Calculated properties

- orthorhombic Mg$_2$Cd$_3$Hg$_3$Se$_8$ (P222, No. 16): PET-OMAD-S+D3(BJ) (machine-learned potential) (remark: without LO-TO splitting) highest-frequency Γ mode without LO–TO splitting 301 cm-1
- tetragonal ordered MgS$_{0.5}$Se$_{0.5}$ (P-4m2, No. 115): GGA-PBE (remark: without LO-TO splitting) highest-frequency Γ mode without LO–TO splitting 320 cm-1
- monoclinic MoV$_3$O$_8$ (Cm, No. 8), at 9 GPa: DFT-LDA electronic density of states near the Fermi level (within about 0.4 eV) 0.376 states/eV per atom
- half-Heusler NbCoSb, (001) in-plane biaxial strain of +2.4%, no out-of-plane cell relaxation: r2SCAN meta-GGA average Fermi velocity 2.074 10⁵ m/s, strain-induced change in total energy 22.60 meV per atom, mean in-plane stress (negative in compression) 8.298 GPa
- wurtzite AlN (P63mc), +0.5% uniaxial strain along [0001]: GGA-PBEsol lattice constant a 3.110 Å, cell length c 5.009 Å, ρ 3.244 g/cm³, average nearest-neighbor distance 1.892 Å, shortest Al nearest-neighbour distance 1.892 Å, maximum first-shell bond length around aluminum 1.907 Å; vs experimental value: unstrained AlN (P63mc): density 3.3 g/cm³ (ceramic, 99% purity); unstrained AlN (wurtzite, P63mc): a = 3.112, c = 4.981 Å
- Al4P3As (P-4m2): GGA-PBE ΔE$_f$ -0.59 eV atom⁻¹
- trigonal Na$_3$V$_5$O$_{14}$ (P31m, No. 157): PBE+U cell volume per atom 15.1 A^3/atom
- MgZn3O4 (P3m1), +4.5% uniaxial strain along [0001]: rigid-ion Morse (force field) cell volume per atom 11.9 A^3/atom
- rhombohedral Bi$_2$FeAlO$_6$ (R3, No. 146): MACE-MPA-0+D3(BJ) (machine-learned potential) shear modulus (VRH average) 55.26 GPa, VRH-averaged elastic modulus E 142.1 GPa, elastic stiffness constant C$_{11}$ 231.2 GPa, elastic stiffness constant C$_{12}$ 112.1 GPa, elastic stiffness constant C$_{13}$ 44.72 GPa, elastic stiffness constant C$_{33}$ 164.6 GPa
- CoWP (Pnma), +3% uniaxial strain along [010]: r2SCAN meta-GGA theoretical band gap 0.00 eV
- Ga6PN5 (P31m), +1.5% biaxial strain in the (0001) plane: GGA-PBEsol cell volume per atom 12.9 A^3/atom
- B20 MnSi, under uniaxial strain of +1.6% in the [111] direction, other dimensions fixed: DFT-LDA average nearest-neighbor distance 2.254 Å, shortest Mn nearest-neighbour distance 2.248 Å, maximum first-shell bond length around manganese 2.760 Å
- trigonal CsTlTiF$_6$ (P3m1, No. 156): r2SCAN meta-GGA theoretical band gap 4.37 eV
- Bi3SbTe6, sheet, +1.6% biaxial strain in its plane: HSE06@PBE theoretical direct band gap 1.482 eV
- trigonal Pb$_2$CGe (P3m1, No. 156): r2SCAN+D3(BJ) cell volume per atom 24.7 A^3/atom
- TaCuAl (Amm2): PET-OMAD-S (machine-learned potential) cell volume per atom 14.2 A^3/atom
- MgZnO2 (R-3m): LDA+U theoretical band gap 3.13 eV; vs experimental value: MgZnO2 (alloy, P63mc): band gap 4.5 eV (film)
- cubic ordered AlP$_{0.5}$As$_{0.5}$ (F-43m, No. 216): PBE0@PBE theoretical band gap 2.74 eV
- IrWO4 (Cmmm), at 5 GPa: optB86b-vdW+U electronic density of states near the Fermi level (within about 0.2 eV) 0.258 states/eV per atom
- PbO, two-dimensional crystal, biaxial in-plane strain ε = +1%: HSE06@PBE electron affinity 1.96 eV
- wurtzite Si$_{0.5}$Ge$_{0.5}$, (10-10) in-plane biaxial strain of +1.6%: Tersoff (force field) lowest Γ-point phonon frequency excluding acoustic modes (imaginary reported as negative) 126.7 cm-1
- β-cristobalite-type GeO$_2$ (I-42d, No. 122): GW (G0W0@PBE) theoretical direct band gap 6.750 eV; vs experimental value: GeO2 (rutile, P42/mnm): band gap 4.6 eV
- hexagonal KMnI$_3$ (P6$_3$/mmc, No. 194): HSE06 hybrid DFT theoretical band gap 3.74 eV
- monoclinic SnSi$_5$Ge$_6$ (Pm, No. 6), uniaxial [100] strain of -1.6%: PET-OMAD-S (machine-learned potential) cell volume per atom 22.1 A^3/atom